Within PBEsol, RuAl2 (Fddd) is found to have a GH of 109.7 GPa, a Hill-averaged Young's modulus of 273.5 GPa, a Poisson's ratio νH in the Hill approximation of 0.246, a polycrystalline P-wave velocity of 7.213 km/s, a transverse sound velocity vt of the polycrystalline aggregate of 4.186 km/s and a Debye temperature from elastic wave velocities of 577.9 K. Experimentally, it has a Debye temperature of 520 K (orthorhombic TiSi2 type, ceramic, from elastic constants, ultrasonic pulse echo).
Within PBEsol, Lu (P63/mmc) (+1.5% uniaxial strain along [11-20], other dimensions held) is found to have a DOS within ~0.2 eV of EF of 1.644 states/eV per atom, an avg. Fermi velocity vF of 3.049 10⁵ m/s, an elastic strain energy of 1.820 meV/atom and a uniaxial stress (+ tensile, − compressive) of 1.426 GPa.
YAu4Ag2 (I4/mmm) (+2% biaxial strain in the (001) plane) was studied in r2SCAN, where its DOS within ~0.2 eV of EF equals 0.462 states/eV per atom, its elastic strain energy equals 7.462 meV/atom and its average in-plane stress (tensile positive) equals 3.224 GPa.
LaOsAl4 (Pmma) ((010) biaxial strain, ε∥ = +2.4%, ε⊥ = 0) was studied in PBEsol (remark: doubtful), where its elastic strain energy equals 13.66 meV/atom.
Within r2SCAN, AgGa3As2Te2 (P-4m2) (remark: doubtful: the gap is so narrow that the bands may be inverted) is found to have an average electron effective mass of 0.04 m₀.
Within mBEEF, VS2 (P63/mmc) (constrained to the NbS2 lattice) is found to have a DOS within ~0.4 eV of EF of 0.378 states/eV per atom, a spin polarization near EF of 89.53 % and a largest atomic spin magnetic moment of 1.312 Bohr magnetons.
Within r2SCAN, RhAs (Pnma) (uniaxial strain ∥ [001]: +0.8%) is found to have an a-axis lattice constant of 5.665 Å, a unit-cell parameter b of 3.603 Å, a c-axis length of 6.142 Å, a density of 9.422 g/cm³, a mean nearest-neighbor separation of 2.426 Å and a shortest center-to-vertex distance in the As coordination polyhedron of 2.426 Å. In the lab, RhAs (Pnma) shows a = 5.65, b = 3.58, c = 6 Å (on the paper's own axes). In the lab, unstrained RhAs (cherepanovite, Pnma) shows a density of 9.72 g/cm³.
Within evGW0@r2SCAN, PbZnTe2 (I-42d) is found to have a calculated minimum vertical band gap of 1.717 eV.